| formula | space group | case | theory | remark | result | lab value |
|---|---|---|---|---|---|---|
| WTiSi2 | Pmc21 | +1.5% uniaxial strain along [010], other dimensions held | BLYP | - | density of states within about 0.2 eV of the Fermi level 0.730 states/eV per atom | - |
| SnGe2Si5 | P3m1 | -1.6% biaxial strain in the (0001) plane | revTPSS | - | volume 21.3 Å³/atom | - |
| Co2Si-type dinickel germanide | - | - | DFT-PBE | - | lattice constant a 5.157 Å; lattice constant b 3.835 Å; lattice constant c 7.270 Å; density 8.779 g/cm³; mean distance to the nearest neighbour 2.391 Å; shortest distance from Ni to its first shell of neighbours 2.374 Å | - |
| Cs₂BaTiS₄ | P3̄m1, no. 164 | - | DFT-PBE | - | net magnetic moment 0.08 μB/atom | - |
| ZrMoN₂ | P6̄m2, no. 187 | - | DFT-PBEsol | without LO-TO splitting | highest zone-center phonon frequency 614 cm-1 | - |
| MgSiO3 | Imm2 | started as Imm2 | DFT-PBEsol | - | static dielectric constant 12.4 | MgSiO3 (phase not stated): static permittivity = 6 (ceramic, at 1 MHz) |
| K₃S₂O | P3, no. 143 | -1.6% biaxial strain in the (0001) plane | DFT-PBE | - | theoretical smallest direct gap 1.527 eV | - |
| ReSSe | Imm2, no. 44 | - | PBE+D3(BJ) | - | volume 18.6 Å³/atom | - |
| TaC (tantalum carbide) | P6₃/mmc, no. 194 | - | rev-vdW-DF2 | - | volume 13.0 Å³/atom | TaC (Fm-3m): volume = 11.04 Å³/atom (diffraction) |
| anatase hafnium oxide | - | - | PET-OMAD-S (machine-learned potential) | - | lowest optical phonon at the zone centre (negative if imaginary) 108.2 cm⁻¹ | - |
| MoCrSi₂ | P2₁, no. 4 | -2.4% biaxial strain in the (001) plane, other dimensions held | DFT-PBEsol | - | density of states within about 0.2 eV of the Fermi level 0.849 states/eV per atom; mean in-plane stress, positive in tension -14.11 GPa | - |
| face-centered cubic platinum | - | - | GFN1-xTB (tight binding) | - | volume 17.3 Å³/atom | volume = 15.08 Å³/atom (diffraction) |
| wurtzite cadmium selenide | P6₃mc, no. 186 | - | DFT (r2SCAN) | without LO-TO splitting | highest zone-center phonon frequency 184 cm-1 | - |
| NiPt₅GeSi₅ | Pm, no. 6 | - | AM05 | - | density of states within about 0.4 eV of the Fermi level 0.236 states/eV per atom | - |
| Rb₂SeCl₃I₃ | R3m, no. 160 | at 4 GPa | hybrid DFT (HSE06) | - | theoretical smallest direct gap 1.760 eV | - |
| SiGe | R3m | +1% biaxial strain in the (0001) plane, other dimensions held | PET-MAD-S 1.6 (machine-learned potential) | - | energy relative to the unstrained cell 2.535 meV/atom; mean in-plane stress, positive in tension 1.863 GPa | - |
| TiGeSiO6 | P2 | -3.6% uniaxial strain along [001] | DFT-PBEsol | - | volume 16.5 Å³/atom | - |
| CrSSe | P3m1, no. 156 | -4.5% biaxial strain in the (0001) plane, other dimensions held | DFT (LDA) | - | density of states within about 0.2 eV of the Fermi level 0.727 states/eV per atom; mean Fermi velocity 2.862 10⁵ m/s; spin polarisation near the Fermi level 60.55 %; largest spin moment on one atom 2.075 μB | - |
| Zr2Ag | I4/mmm | at 3 GPa | DFT-PBEsol | - | lattice constant a 3.166 Å; lattice constant c 11.99 Å; density 8.022 g/cm³; mean distance to the nearest neighbour 2.966 Å; shortest distance from Zr to its first shell of neighbours 2.966 Å; longest distance from Zr to its first shell of neighbours 3.166 Å | Zr2Ag (C11b, I4/mmm) at ambient pressure: a = 3.253 Å |
| Ti₂Nb₂Co₅Ni | P4/mmm, no. 123 | - | SevenNet-0 (machine-learned potential) | - | lowest optical phonon at the zone centre (negative if imaginary) 50.47 cm⁻¹ | - |
| PdPtTe₂ | P3̄m1, no. 164 | - | MACE-MPA-0 (machine-learned potential) | - | formation energy -0.32 eV/atom | - |
| HfTiSi2 | P21/m | - | DFT-PBE | - | lattice constant a 5.148 Å; lattice constant b 3.719 Å; lattice constant c 6.760 Å; density 7.250 g/cm³; mean distance to the nearest neighbour 2.541 Å; β of the conventional cell 90.95 ° | - |
| Ti₃CrW₂N₆ | P6̄, no. 174 | - | MACE-MPA-0 (machine-learned potential) | - | lowest optical phonon at the zone centre (negative if imaginary) 74.42 cm⁻¹ | - |
| SnHgSeTe | - | sheet, +2.25% biaxial strain in its plane | DFT (r2SCAN) | doubtful | electron affinity 4.61 eV | - |